Simulation summary

formula	space group	case	theory	remark	computed least direct gap [eV]	experiment
CoTiO$_{3}$	R-3, no. 148	-	B3LYP	-	3.91	-
Nd$_{2}$Te$_{3}$	Pnma, no. 62	on the r2SCAN+rVV10 structure	CAM-B3LYP	4f levels left out	2.78	Nd2Te3 (Th3P4 type, I-43d): band gap = 0.6 eV
Ba$_{2}$SmInSe$_{5}$	Cmc2$_{1}$, no. 36	on the r2SCAN+rVV10 structure	r²SCAN0	4f levels left out	2.88	-
Pb2VO2(SeO3)2Cl	P21	on the r2SCAN structure	LC-ωPBE	-	7.75	-
cubic SrF$_{2}$	-	on the r2SCAN structure	r²SCAN0	-	10.25	-
chalcopyrite CdSiAs2	I-42d	on the r2SCAN structure	HSE06	-	1.43	band gap = 1.6 eV
KAsSe2	Cc	-	HSE06+D3	-	2.38	-
Rh2S3	Pbcn	on the r2SCAN structure	B3LYP	-	1.52	band gap = 0.8 eV (300 K, thermal activation)
Ba$_{2}$BiInS$_{5}$	Cmc2$_{1}$, no. 36	on the r2SCAN+rVV10 structure	HSE06	-	2.76	-
ThOSe	P4/nmm, no. 129	on the r2SCAN structure	HISS	-	2.01	band gap = 1.65 eV (single crystal, single-crystal optical absorption)
orthorhombic ZnSb	Pbca, no. 61	-	B3LYP	-	1.01	-
celestine (SrSO$_{4}$)	-	-	vdW-DF-cx	-	6.26	-
diaspore (AlO(OH))	Pnma, no. 62	-	rVV10	-	5.28	-
black orthorhombic CsPbI$_{3}$	-	on the r2SCAN+rVV10 structure	CAM-B3LYP	-	4.68	-
BaHgS2	Pmc21	-	HSEsol	-	2.01	-
Sn2Ta2O7	Fd-3m	on the r2SCAN structure	DD-RSH-CAM with spin-orbit coupling	-	2.58	-
Hg$_{3}$AsS$_{4}$Cl	P6$_{3}$mc, no. 186	-	HSE06	-	2.84	-
In$_{4}$Te$_{3}$	Pnnm, no. 58	on the r2SCAN+rVV10 structure	PBE0	-	1.01	band gap = 0.48 eV
Hg$_{3}$Se$_{2}$Br$_{2}$	C2/m, no. 12	on the r2SCAN+rVV10 structure	G₀W₀@PBE	-	2.53	band gap = 2.22 eV (direct)
AgAlTe$_{2}$	I-42d, no. 122	-	HSEsol	-	2.09	band gap = 2.27 eV (300 K, room-temperature measurement quoted from Tell et al.)
NaBaP$_{3}$O$_{9}$	P2$_{1}$2$_{1}$2$_{1}$, no. 19	on the r2SCAN structure	LAK	-	6.21	-
Bi$_{2}$MnTe$_{4}$	R-3m, no. 166	-	PBE0	-	1.98	band gap = 0.17 eV (single crystal, 30 K, infrared interband onset)
orthorhombic BaI2	Pnma	-	MS2	-	3.80	-
Ba$_{2}$GdInTe$_{5}$	Cmc2$_{1}$, no. 36	on the r2SCAN+rVV10 structure	HSE06	-	1.39	-